- K3Mo10O30 [C2/m, No. 12]: revPBE+D3 volume 14.4 Å³/atom; vs experiment: volume 14.08 Å³/atom (diffraction)